{"formula": "rhombohedral CoO", "sg": "R3m", "xc": "r2SCAN", "highest spin moment of any atom [μB]": 2.333, "lab value": "CoO (rock salt, Fm-3m): ordered moment = 3.8 μB (for Co)"}
{"formula": "triclinic RbAgIn2Br8", "sg": "P-1", "case": "2 GPa", "xc": "PBE", "conduction-band effective mass [mₑ]": 0.36}
{"formula": "rock-salt CrN", "xc": "LDA (VWN)", "remark": "not the ground state", "DOS near EF (about ±0.2 eV) [states/eV per atom]": 0.950, "mean Fermi velocity ⟨vF⟩ [10⁵ m/s]": 3.066, "spin polarisation of the electronic states near the Fermi level [%]": 29.90, "highest spin moment of any atom [μB]": 1.405, "lab value": "ordered moment = 2.4 μB (for Cr, in the orthorhombic phase below the Néel point, by neutron diffraction)"}
{"formula": "cubic AsTe", "sg": "Fm-3m", "xc": "PBE", "remark": "doubtful", "DOS near EF (about ±0.2 eV) [states/eV per atom]": 0.573, "mean Fermi velocity ⟨vF⟩ [10⁵ m/s]": 14.28}
{"formula": "tetragonal Ca3BiNbO7", "sg": "I4mm", "xc": "PBE", "formation energy per atom [eV/atom]": -2.32}
{"formula": "hexagonal MnZnTe2", "sg": "P-6m2", "xc": "LDA", "DOS near EF (about ±0.2 eV) [states/eV per atom]": 0.547, "mean Fermi velocity ⟨vF⟩ [10⁵ m/s]": 2.377, "spin polarisation of the electronic states near the Fermi level [%]": -16.12, "highest spin moment of any atom [μB]": 3.950}
{"formula": "tetragonal Sr2ZrRuO6", "sg": "I4/m", "case": "+3.6% axial strain in the [100] direction", "xc": "WC", "magnetic moment [Bohr magnetons per atom]": 0.20}
{"formula": "rhombohedral ScCrO3", "sg": "R3c", "case": "spins antiparallel between neighbouring (0001) planes", "xc": "PBE", "mean atomic volume [Å3/atom]": 10.7}
{"formula": "orthorhombic SbSBr", "sg": "Pnma", "case": "in the SbSI lattice", "xc": "r2SCAN+D3(BJ)", "average nearest-neighbor distance [Å]": 2.626, "average nearest-neighbor distance at the 2-coordinate Br site [Å]": 2.933}
{"formula": "cubic Mg3ZnO4", "sg": "Pm-3m", "xc": "LDA", "mean atomic volume [Å3/atom]": 9.3}
{"formula": "MnP-type WP", "sg": "Pnma", "xc": "PET-MAD-S 1.6 (machine-learned potential)", "formation energy per atom [eV/atom]": -0.39}
{"formula": "ScTiIr4", "sg": "F-43m", "xc": "PET-MAD-S 1.6 (machine-learned potential)", "mean atomic volume [Å3/atom]": 16.2}
{"formula": "monoclinic Mg2SnSiN4", "sg": "C2", "case": "12 GPa", "xc": "HSE06@PBE", "theoretical band gap [eV]": 3.86}
{"formula": "Mg2SnGeO6", "sg": "R3", "case": "+1% biaxial strain in the (0001) plane", "xc": "PBE", "ε⊥ (normal to the (0001) plane) [%]": -0.589}
{"formula": "rhombohedral NbSi6C7", "sg": "R3m", "xc": "PBE", "density [g cm⁻³]": 3.712, "average nearest-neighbor distance [Å]": 1.914, "length of lattice vector a [Å]": 3.125, "c-axis lattice parameter [Å]": 54.81, "average nearest-neighbor distance at the 4-coordinate Nb site [Å]": 2.079}
{"formula": "hexagonal delafossite YCuO2", "xc": "PBEsol", "conduction-band effective mass [mₑ]": 0.72}
{"formula": "monoclinic CaMgCd2Cl8", "sg": "P2/m", "case": "shear strain of +1.12% between the [010] and [100] directions", "xc": "PBE+D3(BJ)", "energy difference ΔE with respect to the unstrained lattice [meV atom⁻¹]": 0.163, "shear stress τ [GPa]": 0.187}
{"formula": "CrPb", "sg": "P63/mmc", "xc": "PBE", "remark": "not the ground state", "mean atomic volume [Å3/atom]": 23.5}
{"formula": "monoclinic Hf2ZrSiSe8", "sg": "Cm", "xc": "PBE", "conduction-band effective mass [mₑ]": 0.40}
{"formula": "tetragonal In3O4Br", "sg": "P4/mmm", "xc": "PBEsol", "remark": "doubtful", "DOS near EF (about ±0.2 eV) [states/eV per atom]": 0.028}
{"formula": "tetragonal Cs2CuF4", "sg": "I4/mmm", "case": "in the Cs2AgF4 lattice", "xc": "optB88-vdW", "theoretical band gap [eV]": 0.00}
{"formula": "GaAl5P5Sb", "sg": "Cm", "xc": "PBE", "theoretical band gap [eV]": 0.77}
{"formula": "GaAl3N4", "sg": "P-43m", "case": "-2% biaxial strain in the (001) plane", "xc": "PBEsol", "remark": "without LO-TO splitting", "ω_max(Γ) [1/cm]": 726}
{"formula": "orthorhombic PbZrO3", "sg": "Amm2", "case": "+1.5% axial strain in the [010] direction", "xc": "PBEsol", "lowest optical phonon frequency at Γ (imaginary shown as negative) [1/cm]": -70.66}
{"formula": "rhombohedral CdInAlO4", "sg": "R3m", "case": "biaxial ε∥ = -1.6%, (11-20) plane", "xc": "PBEsol", "conduction-band effective mass [mₑ]": 0.23}
{"formula": "rhombohedral Li7NbO6", "sg": "R3", "xc": "HSEsol", "theoretical Eg^dir [eV]": 5.481}
{"formula": "GeSb2Te4", "case": "free-standing 2D crystal", "xc": "PBE0@PBE", "remark": "doubtful", "EA [eV]": 4.34}
{"formula": "Na4BaCS", "sg": "P-6m2", "xc": "PW91", "DOS near EF (about ±0.2 eV) [states/eV per atom]": 0.307}
{"formula": "monoclinic La2Cl3Br3", "sg": "Pm", "case": "shear strain of +5.4% between the [010] and [001] directions", "xc": "PBE", "remark": "doubtful", "conduction-band effective mass [mₑ]": 6.36}
{"formula": "TiNiZn2", "sg": "Fm-3m", "xc": "PW91", "mean atomic volume [Å3/atom]": 13.5}
{"formula": "C14 ScFe2", "sg": "P6_3/mmc", "xc": "PBEsol", "length of lattice vector a [Å]": 4.839, "c-axis lattice parameter [Å]": 7.941, "density [g cm⁻³]": 6.462, "average nearest-neighbor distance [Å]": 2.550, "minimum distance from Sc to its nearest neighbors [Å]": 2.838, "maximum first-shell Sc–neighbour separation r_max [Å]": 2.972, "lab value": "a = 4.954, c = 8.104 Å (powder, energy-dispersive XRD at zero pressure)"}
{"formula": "cubic CoCu", "sg": "Fd-3m", "xc": "LDA", "DOS near EF (about ±0.4 eV) [states/eV per atom]": 0.986, "spin polarisation of the electronic states near the Fermi level [%]": -62.10, "highest spin moment of any atom [μB]": 1.476}